DFT results

palladium telluride (PdTe₅) in C2/m, #12, -2% biaxial strain parallel to (001) by r2SCAN -> lattice constant a 7.813 Å, b-axis lattice constant 4.022 Å, c lattice constant 11.16 Å, density 7.059 g/cc, average nearest-neighbour interatomic distance 2.817 Å, distance from tellurium to the closest atom in its first coordination shell 2.679 Å
Ge₂MnTe₄ in R3̄m, #166, +0.5% biaxial strain parallel to (0001) by r2SCAN+rVV10 -> lattice constant a 4.017 Å, c lattice constant 41.19 Å, density 6.151 g/cc, average nearest-neighbour interatomic distance 2.767 Å, distance from manganese to the closest atom in its first coordination shell 2.774 Å, longest Mn–X distance (X = first-shell neighbor) 2.774 Å
La2Mn3ZnGe4 in P-4m2 by PBEsol -> lattice constant a 4.080 Å, c lattice constant 10.81 Å, density 7.367 g/cc, average nearest-neighbour interatomic distance 2.602 Å
Fe₂TeSeS₂ in Pm, #6, at a pressure of 8 GPa by r2SCAN -> lattice constant a 4.717 Å, b-axis lattice constant 3.502 Å, c lattice constant 5.637 Å, density 6.840 g/cc, average nearest-neighbour interatomic distance 2.274 Å, distance from selenium to the closest atom in its first coordination shell 2.298 Å
Ge2Bi2Te5 in P1 by HSE06 -> lattice constant a 6.227 Å, b-axis lattice constant 7.519 Å, c lattice constant 7.548 Å, density 6.663 g/cc, average nearest-neighbour interatomic distance 2.821 Å [lab value: Ge2Bi2Te5 (trigonal, P-3m1): density 7.17 g/cm³ (293 K, from X-ray cell)]
Cs₄Li₃AgTi₂Te₈ in C2, #5, -1% biaxial strain parallel to (001) by r2SCAN -> lattice constant a 13.10 Å, b-axis lattice constant 13.27 Å, c lattice constant 8.277 Å, density 4.465 g/cc, average nearest-neighbour interatomic distance 2.937 Å, distance from tellurium to the closest atom in its first coordination shell 2.618 Å
Mn2SiGe in P21, +0.8% biaxial strain in the (001) plane by PBEsol -> lattice constant a 4.592 Å, b-axis lattice constant 4.590 Å, c lattice constant 4.536 Å, density 7.315 g/cc, average nearest-neighbour interatomic distance 2.311 Å, distance from germanium to the closest atom in its first coordination shell 2.337 Å
Ta3MoSe8 in Imm2, -1% uniaxial strain along [100] by r2SCAN+D3(BJ) -> lattice constant a 3.383 Å, b-axis lattice constant 25.84 Å, c lattice constant 5.945 Å, density 8.117 g/cc, average nearest-neighbour interatomic distance 2.567 Å, distance from molybdenum to the closest atom in its first coordination shell 2.546 Å
O in I4/mmm, at 4 GPa, started as I4/mmm by r2SCAN+D3(BJ) -> lattice constant a 2.310 Å, c lattice constant 7.064 Å, density 2.820 g/cc [lab value: O2 (γ, Pm-3n) at ambient pressure: density 1.34 g/cm³ (crystallographic)]
Hf-Cr-In compound Hf₃Cr₂In₃ in Immm, #71, spin-restricted by PBEsol -> lattice constant a 4.443 Å, b-axis lattice constant 4.365 Å, c lattice constant 15.11 Å, density 11.15 g/cc, average nearest-neighbour interatomic distance 2.763 Å
La3In4Ge2 in C2/m, +1.5% biaxial strain in the (001) plane by r2SCAN -> lattice constant a 12.44 Å, b-axis lattice constant 4.607 Å, c lattice constant 9.126 Å, density 6.582 g/cc, average nearest-neighbour interatomic distance 2.884 Å, distance from indium to the closest atom in its first coordination shell 2.714 Å
Pt-Cu compound Pt₃Cu₄ in R3m, #160, +2% biaxial strain parallel to (0001) by r2SCAN -> lattice constant a 2.747 Å, c lattice constant 43.94 Å, density 14.57 g/cc, average nearest-neighbour interatomic distance 2.569 Å, distance from platinum to the closest atom in its first coordination shell 2.619 Å, longest Pt–X distance (X = first-shell neighbor) 2.878 Å
Ta-Nb-Pd compound Ta₈Nb₂Pd in C2/m, #12 by r2SCAN -> lattice constant a 16.66 Å, b-axis lattice constant 3.317 Å, c lattice constant 7.317 Å, density 14.81 g/cc, average nearest-neighbour interatomic distance 2.836 Å, lattice parameter β (conventional cell) 105.2 °
Sc-Au-Cu compound Sc₄Au₃Cu in P4/mmm, #123, +0.75% biaxial strain parallel to (001) by r2SCAN -> lattice constant a 3.375 Å, c lattice constant 13.33 Å, density 9.125 g/cc, average nearest-neighbour interatomic distance 2.901 Å, distance from copper to the closest atom in its first coordination shell 2.855 Å, longest Cu–X distance (X = first-shell neighbor) 2.855 Å
thallium hexafluoroantimonate (TlSbF₆) in R3̄m, #166, initial space group R3̄m by HSE06 -> lattice constant a 7.893 Å, c lattice constant 8.042 Å, density 5.053 g/cc, average nearest-neighbour interatomic distance 2.040 Å, minimum distance from Tl to any other atom 3.031 Å
VPt₂SSe₅ in P3m1, #156, spin-restricted by rVV10 -> lattice constant a 3.678 Å, c lattice constant 16.33 Å, density 7.534 g/cc, average nearest-neighbour interatomic distance 2.532 Å
barium bismuth oxide (Ba₂Bi₂O₅) in Ima2, #46 by HSE06 -> lattice constant a 16.01 Å, b-axis lattice constant 6.581 Å, c lattice constant 6.762 Å, density 7.204 g/cc, average nearest-neighbour interatomic distance 2.203 Å, distance from bismuth to the closest atom in its first coordination shell 2.045 Å
bismuth telluride (Bi₂Te₃) in R3̄m, #166 by r2SCAN -> lattice constant a 4.437 Å, c lattice constant 29.58 Å, density 7.909 g/cc, average nearest-neighbour interatomic distance 3.145 Å [lab value: a = 4.383, c = 30.487 Å (293 K, maximum-melting composition, slightly Bi-rich), density 7.73 g/cm³ (tetradymite)]
Mg₃Zn₃S₅Se in P1, #1, -2.4% uniaxial strain parallel to [100] by HSE06 -> lattice constant a 6.691 Å, b-axis lattice constant 6.886 Å, c lattice constant 7.518 Å, density 3.254 g/cc, average nearest-neighbour interatomic distance 2.377 Å, distance from magnesium to the closest atom in its first coordination shell 2.426 Å
Li4SnSiS6 in P1, +4.5% uniaxial strain along [100] by HSE06 -> lattice constant a 6.779 Å, b-axis lattice constant 6.716 Å, c lattice constant 6.751 Å, density 2.398 g/cc, average nearest-neighbour interatomic distance 2.269 Å, distance from sulfur to the closest atom in its first coordination shell 2.079 Å
Pb₃SeTe₂ in Cmmm, #65 by r2SCAN -> lattice constant a 5.702 Å, b-axis lattice constant 16.50 Å, c lattice constant 3.857 Å, density 8.747 g/cc, average nearest-neighbour interatomic distance 3.257 Å, distance from lead to the closest atom in its first coordination shell 3.177 Å
Cu12Zn3Sn in P4/mmm, at 16 GPa by r2SCAN -> lattice constant a 3.611 Å, c lattice constant 14.00 Å, density 9.803 g/cc, average nearest-neighbour interatomic distance 2.488 Å, distance from zinc to the closest atom in its first coordination shell 2.475 Å, longest Zn–X distance (X = first-shell neighbor) 2.553 Å
CuCdGe₂As₄ in I4̄, #82 by r2SCAN -> lattice constant a 5.763 Å, c lattice constant 11.20 Å, density 5.546 g/cc, average nearest-neighbour interatomic distance 2.423 Å, distance from germanium to the closest atom in its first coordination shell 2.448 Å, longest Ge–X distance (X = first-shell neighbor) 2.465 Å
magnesium indium oxide (MgIn₂O₄) in Cmce, #64 by HSE06 -> lattice constant a 5.663 Å, b-axis lattice constant 11.40 Å, c lattice constant 5.354 Å, density 6.111 g/cc, average nearest-neighbour interatomic distance 2.051 Å
Zr₆CN₄O in C2, #5, -1.5% biaxial strain parallel to (001) by r2SCAN -> lattice constant a 5.557 Å, b-axis lattice constant 9.645 Å, c lattice constant 5.699 Å, density 7.255 g/cc, average nearest-neighbour interatomic distance 2.242 Å, distance from carbon to the closest atom in its first coordination shell 2.222 Å
cobalt palladium boride (CoPdB₂) in P2₁/c, #14, -2% uniaxial strain parallel to [010] by PBEsol -> lattice constant a 6.178 Å, b-axis lattice constant 3.964 Å, c lattice constant 5.793 Å, density 8.754 g/cc, average nearest-neighbour interatomic distance 1.957 Å, distance from boron to the closest atom in its first coordination shell 1.729 Å
cobalt silicide (Co₃Si) in P6₃/mmc, #194 by r2SCAN -> lattice constant a 4.910 Å, c lattice constant 4.055 Å, density 8.039 g/cc, average nearest-neighbour interatomic distance 2.430 Å, minimum distance from Co to any other atom 2.422 Å [lab value: a = 4.98, c = 4.07 Å (powder)]
Au-Zn compound AuZn₅ in P6̄2m, #189 by r2SCAN -> lattice constant a 4.791 Å, c lattice constant 4.391 Å, density 9.969 g/cc, average nearest-neighbour interatomic distance 2.710 Å
Hf₄AuGeC₂ in P6̄m2, #187, -3% biaxial strain parallel to (0001) by r2SCAN -> lattice constant a 3.194 Å, c lattice constant 14.03 Å, density 13.50 g/cc, average nearest-neighbour interatomic distance 2.406 Å, distance from carbon to the closest atom in its first coordination shell 2.242 Å, longest C–X distance (X = first-shell neighbor) 2.252 Å
MnCo3Al2 in P-3m1 by r2SCAN -> lattice constant a 4.008 Å, c lattice constant 9.837 Å, density 6.933 g/cc, average nearest-neighbour interatomic distance 2.437 Å
MoRh8 in I4/mmm, -2% biaxial strain in the (001) plane by r2SCAN -> lattice constant a 7.942 Å, c lattice constant 3.890 Å, density 12.44 g/cc, average nearest-neighbour interatomic distance 2.614 Å, distance from molybdenum to the closest atom in its first coordination shell 2.626 Å, longest Mo–X distance (X = first-shell neighbor) 2.676 Å
indium thallium fluoride (InTlF₆) in R3̄, #148 by r2SCAN -> lattice constant a 5.241 Å, density 5.994 g/cc, average nearest-neighbour interatomic distance 2.095 Å